Calculated properties

rhombohedral potassium indium bismuth bromide (K2InBiBr6) (R3, rhombohedral) was studied in MACE-MPA-0 (machine-learned potential), where its softest optical mode frequency at q = 0 (negative if unstable) equals 35.33 cm⁻¹.
Within mBEEF, cubic krypton (Fm-3m, cubic) (remark: doubtful) is found to have a hole eff. mass (directional harmonic avg.) of 2.906 m_e.
C18H18Br2N2O2 (P-1) (at 2 GPa) was studied in r2SCAN+D3(BJ), where its average volume per atom equals 9.0 Å³ per atom. When C18H18Br2N2O2 (P-1) at ambient pressure is measured, the volume is 10.70 Å³/atom (296 K, diffraction).
orthorhombic RhSn2 intermetallic (Pnma, orthorhombic) was studied in PBEsol, where its average volume per atom equals 19.7 Å³ per atom. As measured, RhSn2 (I4/mcm) has a volume of 19.37 Å³/atom (diffraction).